Computed values

When a neutral Cl vacancy (8-fold site) in Y2NCl3 (Pbcn) (24-atom cell) is calculated with r²SCAN (remark: doubtful), the net μ_spin per cell is 0.111 μ_B and the max. atomic spin moment ms is 0.006 μ_B.
When neutral Cu on the Pd site (CuPd) in tetragonal MgPd2Cu (#123) (32-site supercell) is calculated with HSE06, the average DOS within approximately ±0.4 eV of the Fermi level is 0.204 states/eV per atom.
We ran HSE06 on the (110) surface of Sr3Pd2As3 (Cmcm) (8.1 Å film) (remark: doubtful: it includes the strain energy of another functional's geometry) and found that its surface energy σ is 0.94 J/m².
We ran PBEsol on an orthorhombic La2RhSn4(010) slab (#38) (thickness t = 11.5 Å) (remark: doubtful: the cell's symmetry or starting geometry may have kept it from a lower structure) and found that its vertical distance between the film's topmost and bottommost nuclei is 9.702 Å.
When Ba5Mg4Au4 (P-1) is calculated with PBEsol, the average DOS within approximately ±0.4 eV of the Fermi level is 0.756 states/eV per atom.
We ran SevenNet-0 (machine-learned potential) on tetragonal TaW2Mo2Si10 (#139) and found that its elastic modulus C44 is 55.69 GPa and its Hill-averaged Poisson ratio is 0.356.
We ran HSE06 on rhombohedral CoNiSn4 (#166) (remark: doubtful: it includes the strain energy of another functional's geometry) and found that its heat of formation is -0.05 eV atom⁻¹.
We ran r²SCAN on W substituting for Mo (WMo) in majindeite (Mg2Mo3O8) (substitution level 1/6) (remark: doubtful: it includes the strain energy of another functional's geometry) and found that its substitutional energy is 0.00 eV.
We ran HSE06 on Hg substituting for Ag (HgAg) in tetragonal LiAgAl2Se4 (#121) (substitution level 1/5) and found that its calculated widest gap in the density of states around EF is 2.029 eV.
We ran PET-OMat-S (machine-learned potential) on rhombohedral ordered In0.2Ga0.2Al0.6P (#160) and found that its compression modulus is 76 GPa.
When an orthorhombic Ca2CdAsBi(110) slab (#36) (thickness t = 8.6 Å) is calculated with r²SCAN+D3(BJ)-ATM, the surface energy σ is 0.91 J/m².
We ran PET-MAD-S 1.6 (machine-learned potential) on monoclinic Ca2Ag3Au5P4 (#6) and found that its maximum phonon frequency at Γ (simulation cell) is 310.2 cm⁻¹.
We ran r²SCAN+D3(BJ)-ATM on a tetragonal SrGaAlSe4(100) slab (#125) (thickness t = 3.8 Å) and found that its calculated band gap is 2.91 eV.
When orthorhombic ordered Cd0.25Hg0.75S0.5Se0.5 (#38) is calculated with HSE06, the volume per atom is 27.6 Å³ per atom.
We ran PBEsol on the (100) surface of SrIrGe3 (I4mm) (13.3 Å film) and found that its work function φ is 3.95 eV.
When an orthorhombic W2Mo(001) slab (#63) (thickness t = 4.5 Å) is calculated with LDA (VWN) (remark: doubtful), the average DOS within approximately ±0.2 eV of the Fermi level is 0.957 states/eV per atom.
We ran r²SCAN on a neutral Rb interstitial in Rb2LiVO4 (Cmc21) (32-atom cell) and found that its calculated widest gap in the density of states around EF is 3.603 eV and its calculated energy of the lowest unoccupied state relative to the highest occupied state is 0.079 eV. Experiment gives Rb2LiVO4 (Cmc21) an optical gap of 3.8 eV (at an unstated temperature, by diffuse reflectance, on a polycrystalline sample).
We ran r²SCAN+rVV10 on the (001) surface of NbSi (P213) (10.0 Å film) and found that its calculated band gap is 0.00 eV.
When La4Co2PdAuC2 (I4/mmm) is calculated with HSE06, the compression modulus is 101 GPa.
When an orthorhombic AgInSe2(010) slab (thickness t = 12.8 Å) is calculated with r²SCAN, the EA is 4.63 eV.
We ran OFR2 on a neutral Mo-site vacancy (VMo) in tetragonal Ta2Mo (#139) (27-site supercell, μ_Ta at the Ta-rich limit) (remark: doubtful: it includes the strain energy of another functional's geometry) and found that its E_form is 2.58 eV.
When the (0001) surface of NiCu8Ga6 (R-3) (9.9 Å film) is calculated with PBEsol, the average DOS within approximately ±0.2 eV of the Fermi level is 0.352 states/eV per atom.
We ran HSE06+D3 on a two-dimensional crystal of trigonal Ag2TeI6 (#162) (1-layer-thick film) and found that its calculated minimum direct band gap is 2.519 eV.
We ran vdW-DF-C09 on monoclinic Nb6Si5 (#15) and found that its average DOS within approximately ±0.4 eV of the Fermi level is 0.542 states/eV per atom.
When tetragonal Ba4SnS5 (#87) is calculated with HSE06 (remark: doubtful), the spectral reflectance at 589 nm is 24.32 % and the extinction coefficient at 589 nm is 0.026.
When Ge substituting for Al (GeAl) in hexagonal NbAuAl (#187) (substitution level 1/12) is calculated with r²SCAN+SOC (remark: doubtful: it includes the strain energy of another functional's geometry), the substitutional energy is 0.58 eV.
When a neutral H interstitial in NaCaIrH6 (F-43m) (72-atom cell, from the pure elements) is calculated with r²SCAN, the E_form is 2.37 eV.
When In substituting for Ti (InTi) in CsCl-type TiRu (substitution level 1/16) is calculated with PBEsol, the substitutional energy is 1.37 eV.
We ran r²SCAN on a rhombohedral VMo6(10-11) slab (#166) (thickness t = 7.5 Å) and found that its work function φ is 4.07 eV.
We ran HSE06 on orthorhombic Cu2ZnSiS4 (#42) and found that its calculated band gap is 2.57 eV. Measurements on Cu2ZnSiS4 (wurtz-stannite, Pmn21) find a band gap of 2.97 eV (300 K, indirect).
We ran r²SCAN-L on tetragonal Ti2PdAl8 (#123) and found that its average DOS within approximately ±0.4 eV of the Fermi level is 0.479 states/eV per atom.
We ran rVV10 on Sb substituting for Se (Sb_Se) (site 1 of 2) in trigonal Mo2VSe2Te4 (#156) (substitution level 1/8) and found that its net μ_spin per cell is 2.985 μ_B and its max. atomic spin moment ms is 1.205 μ_B.